DFT results

We ran PET-OMat-S (machine-learned potential) on W3CP2 in R32 (on the lattice of Ta3CP2) and found that its compression modulus is 172 GPa.
When SnSrHf2O6 in P4/mmm is calculated with GGA-PBEsol, the E_form is -3.00 eV/atom.
When unstrained Ti2PbC (P63/mmc) is measured, a = 3.201, c = 13.78 Å (powder) and the density is 8.55 g/cm³ (theoretical density from lattice parameters). We ran GGA-PBEsol on Ti2PbC in P6_3/mmc (-1.5% biaxial strain in the (0001) plane) and found that its unit cell dimension a is 3.138 Å, its c-axis lattice parameter is 13.93 Å, its calculated density is 8.803 g/cm³, its mean nearest-neighbour distance is 2.337 Å, its shortest Pb nearest-neighbour distance is 2.998 Å and its first-shell Pb bond distance (max.) is 3.138 Å.
We ran GGA-PBE on Y2Ag2MgSn in P3m1 and found that its unit cell dimension a is 4.755 Å, its c-axis lattice parameter is 7.411 Å, its calculated density is 6.141 g/cm³ and its mean nearest-neighbour distance is 2.907 Å.
We ran PET-OMat-S (machine-learned potential) on InGa3Al2N6 in P-4m2 (-0.75% biaxial strain in the (110) plane) and found that its lowest optical phonon frequency at Γ (imaginary shown as negative) is 92.80 cm-1.
We ran SevenNet-0 (machine-learned potential) on Sn3Ge8Si3 in Cm (+0.75% uniaxial strain along [001]) and found that its strain-induced change in total energy is 0.179 meV/atom and its longitudinal stress in uniaxial tension (+) or compression (−) is 0.305 GPa.
We ran GGA-PBEsol on SrPtSb in P-6m2 and found that its E_form is -0.93 eV/atom.
When CSi2O6 in C2 is calculated with MACE-MPA-0+D3(BJ) (machine-learned potential), the modulus of rigidity (Hill average) is 69.46 GPa, the E_Hill is 167.4 GPa, the Poisson's ratio (Voigt–Reuss–Hill average) is 0.205, the aggregate compressional wave velocity VP is 8.036 km s⁻¹, the polycrystalline transverse sound velocity is 4.897 km s⁻¹ and the θD^el is 736.4 K.
We ran GGA-PBEsol on RhGe in Pm-3m and found that its electronic density of states near the Fermi level (within about 0.2 eV) is 1.194 states/eV per atom.
When ZnSe (P63mc) is measured, the band gap is 2.8 eV (wurtzite, 300 K, direct). When wurtzite ZnSe in P6_3mc is calculated with HSE06@PBE, the theoretical direct band gap is 2.182 eV.
When AuAg9In2 in Cmmm (at 6 GPa) is calculated with r²SCAN, the volume per atom is 17.1 A^3/atom.
When WNb2 in P-3m1 (+0.5% biaxial strain in the (0001) plane) is calculated with GGA-PBE, the electronic density of states near the Fermi level (within about 0.2 eV) is 0.946 states/eV per atom, the strain-induced change in total energy is 0.570 meV/atom and the average in-plane stress (tensile positive) is 0.676 GPa.
When L12 MnPd3 in Pm-3m is calculated with GGA-PBE, the electronic density of states near the Fermi level (within about 0.2 eV) is 0.952 states/eV per atom, the average vF is 3.427 10⁵ m/s, the spin polarization around the Fermi energy is -14.67 %, the modulus of rigidity (Hill average) is 57.61 GPa, the E_Hill is 153.3 GPa and the stiffness matrix element C11 is 194.8 GPa.
We ran GGA-PBEsol on In4SeS3 in Pm (+3.6% shear strain between [001] and [010]) and found that its hole eff. mass (directional harmonic avg.) is 0.301 mₑ, its strain-induced change in total energy is 2.032 meV/atom and its τ is 0.789 GPa.
We ran GGA-PBE on Pb2HfGeN4 in Cm (+2% uniaxial strain along [100]) and found that its first-shell Hf bond distance (max.) is 2.076 Å and its average lateral strain is -0.460 %.
In the lab, V2O5 (Pmmn) at ambient pressure shows a density of 3.35 g/cm³ (298 K). When V2O5 in I4/mmm (at 8 GPa) is calculated with GGA-PBEsol, the unit cell dimension a is 4.902 Å, the c-axis lattice parameter is 8.394 Å, the calculated density is 2.995 g/cm³, the mean nearest-neighbour distance is 1.748 Å, the shortest V nearest-neighbour distance is 1.710 Å and the first-shell V bond distance (max.) is 1.776 Å.
In experiments on unstrained SiC (3C, F-43m), the density is 3.21 g/cm³. When 3C-SiC (+2.4% uniaxial strain along [001]) is calculated with GGA-PBEsol, the calculated density is 3.177 g/cm³, the mean nearest-neighbour distance is 1.895 Å, the shortest Si nearest-neighbour distance is 1.895 Å, the first-shell Si bond distance (max.) is 1.895 Å and the average lateral strain is -0.586 %.
When Cs2Pb2Cl3I3 in P-4m2 (at 1.5 GPa) is calculated with r²SCAN+rVV10, the volume per atom is 40.5 A^3/atom.
When MgZnSeTe in Pmm2 (+0.5% biaxial strain in the (001) plane) is calculated with GGA-PBEsol, the first-shell Se bond distance (max.) is 2.580 Å and the lattice strain Δd/d0 of the (001) planes is -0.630 %.
We ran GGA-PBE on LiMgPt4 in P-6 (+2.4% biaxial strain in the (0001) plane) and found that its volume per atom is 15.7 A^3/atom.
When Ti2WRu3 in Cmmm (-1.5% uniaxial strain along [100], other dimensions held) is calculated with PET-MAD-S 1.6 (machine-learned potential), the strain-induced change in total energy is 2.988 meV/atom and the longitudinal stress in uniaxial tension (+) or compression (−) is -4.367 GPa.
When Ti6Co3Al7 in Pmm2 is calculated with r²SCAN, the electronic density of states near the Fermi level (within about 0.4 eV) is 0.681 states/eV per atom, the spin polarization around the Fermi energy is -2.66 % and the largest on-site spin moment is 1.636 Bohr magnetons.
We ran GGA-PBE on Sc2AlAs3 in P-6m2 and found that its unit cell dimension a is 3.829 Å, its c-axis lattice parameter is 9.658 Å, its calculated density is 4.626 g/cm³ and its mean nearest-neighbour distance is 2.725 Å.
In experiments on Nb2O5 (C2/c), the volume is 11.91 Å³/atom (diffraction). We ran r²SCAN on Nb2O5 in Pmmn and found that its volume per atom is 14.0 A^3/atom.